Task: estimate the r2SCAN+D3(BJ) result for wurtzite InP (P63mc).
Answer: mean atomic volume 25 Å³ per atom
Experimentally, InP (F-43m) has a volume of 25.41 Å³/atom (diffraction).

Q: What does RPBE give for NbN (Fm-3m)?
A: The mean atomic volume is 11 Å³ per atom.
Experimentally, it has a volume of 10.50 Å³/atom (diffraction).

Task: estimate the CHGNet 0.3.0 (machine-learned potential) result for ZrGe<sub>2</sub>SiS<sub>8</sub> (Imm2) (at p = 4 GPa).
Answer: mean atomic volume 19 Å³ per atom

Q: What does SevenNet-0 (machine-learned potential) give for cubic perovskite BaRuO<sub>3</sub> (uniaxially strained by +1% along [111])?
A: The mean atomic volume is 14 Å³ per atom.
Measurements on unstrained BaRuO3 (R-3m) find a volume of 13.78 Å³/atom (diffraction).

Task: estimate the MACE-MPA-0+D3(BJ) (machine-learned potential) result for CsTlBrF<sub>2</sub> (Imm2).
Answer: mean atomic volume 28 Å³ per atom

Task: estimate the LDA result for rock-salt HfC (Fm-3m).
Answer: mean atomic volume 12 Å³ per atom

Task: estimate the GFN1-xTB (tight binding) result for W<sub>4</sub>S<sub>7</sub>Te (Cm).
Answer: mean atomic volume 17 Å³ per atom

Q: What does PBEsol give for In<sub>2</sub>GaAlO<sub>6</sub> (R3) (biaxially strained by +3% in the (11-20) plane)?
A: The mean atomic volume is 11 Å³ per atom.

Q: What does MACE-MPA-0+D3(BJ) (machine-learned potential) give for WMo<sub>3</sub>S<sub>4</sub>Se<sub>4</sub> (P3m1)?
A: The mean atomic volume is 19 Å³ per atom.

Task: estimate the rigid-ion Morse (force field) result for Ba<sub>2</sub>SrTi<sub>3</sub>O<sub>9</sub> (Amm2) (biaxially strained by -1.5% in the (001) plane) (remark: doubtful).
Answer: mean atomic volume 12 Å³ per atom

Task: estimate the SevenNet-0+D3(BJ) (machine-learned potential) result for GeSi<sub>2</sub>N<sub>4</sub> (Cc) (uniaxially strained by +0.8% along [100]).
Answer: mean atomic volume 10 Å³ per atom

Task: estimate the PW91 result for TiPtSi (F-43m) (biaxially strained by -1.6% in the (001) plane).
Answer: mean atomic volume 17 Å³ per atom